YPd5Ga [P4/mmm], neutral Y vacancy, 28-atom cell; PBEsol; average DOS within approximately ±0.4 eV of the Fermi level 0.678 states/eV per atom
MoW<sub>2</sub>Ta [Immm], (0 1 0) surface, 4.5 Å film; HSE06; average DOS within approximately ±0.2 eV of the Fermi level 0.834 states/eV per atom
ordered In<sub>0.5</sub>Ga<sub>0.5</sub>P<sub>0.5</sub>Sb<sub>0.5</sub> [P-4m2], arsenic incorporated on the antimony sublattice (As<sub>Sb</sub>) (next to 4 Ga), 1 in 8; r²SCAN; a-axis lattice constant 4.220 Å; unit-cell edge length c 12.04 Å; average distance from the dopant site to its 4 nearest neighbors 2.489 Å; ΔV<sub>atom</sub>/V<sub>atom</sub> -1.526 %
MoNbGe<sub>4</sub> [C2/m], rhenium incorporated on the molybdenum sublattice (Re<sub>Mo</sub>), 1 in 6; optB88-vdW (remark: doubtful: it includes the strain energy of another functional's geometry); substitutional energy 0.7 eV
Ga3AlN3P [R3m]; LDA; enthalpy of formation -0.7 eV atom⁻¹
Ti4NO [I41md], (110) surface, 12.3 Å film; HSE06; computed E<sub>g</sub> 0.0 eV
Al<sub>12</sub>V [Im-3], germanium incorporated on the aluminum sublattice (Ge<sub>Al</sub>), 1 in 24; r²SCAN; average DOS within approximately ±0.4 eV of the Fermi level 0.455 states/eV per atom
SnCaBa, film with its surfaces parallel to the (001) planes, about 10 Å thick, with Sr for the outermost Ba; HSE06; CBM depth below vacuum 2.2 eV
TaSi<sub>2</sub> [P3<sub>2</sub>12], lead incorporated on the tantalum sublattice (Pb<sub>Ta</sub>), 1 in 9; optB86b-vdW (remark: doubtful: it includes the strain energy of another functional's geometry); substitutional energy 6.0 eV
Mg3ScZr2 [C2/m], Ti substituting for Zr (next to 3 Mg, 3 Sc and 6 Zr), 1 in 12; optB88-vdW; average DOS within approximately ±0.4 eV of the Fermi level 0.937 states/eV per atom
CaSnO3 [R-3], Ga substituting for Sn, 1 in 8; PBEsol; computed maximum gap around the Fermi energy 3.068 eV; computed HOMO-LUMO energy gap ΔE<sub>HL</sub> 0.000 eV; vs lab value: undoped CaSnO3 (R-3): band gap 4.4 eV (powder, optical absorption)
Ta6WMo [I4/mmm]; PBEsol; elastic stiffness constant C<sub>33</sub> 323.0 GPa; elastic stiffness constant C<sub>44</sub> 45.49 GPa; VRH Poisson's ratio 0.385; longitudinal acoustic velocity (polycrystalline average) 4.262 km s⁻¹; polycrystalline transverse sound velocity 1.842 km s⁻¹; θ<sub>D</sub> from elastic constants 240.8 K
Ni<sub>7</sub>Pt<sub>2</sub>Ca<sub>3</sub> [R-3m], neutral antisite nickel on the platinum sublattice (Ni<sub>Pt</sub>), 36-atom cell; HSE06 (remark: doubtful); total spin moment m<sub>s</sub> of the cell 10.75 μ_B
In<sub>6</sub>ZnBa [P4/mmm], neutral interstitial barium (Ba<sub>i</sub>), 32-atom cell; r²SCAN; largest atomic shift in the host crystal 0.214 Å
Ta<sub>3</sub>C<sub>2</sub> [R-3c]; MS-B86bl (remark: doubtful: it includes the strain energy of another functional's geometry); enthalpy of formation -0.6 eV atom⁻¹
Ag<sub>2</sub>CaLi<sub>2</sub>P<sub>2</sub> [R-3m], (10-11) surface, 10.9 Å film; HSE06; VBM depth below vacuum 3.8 eV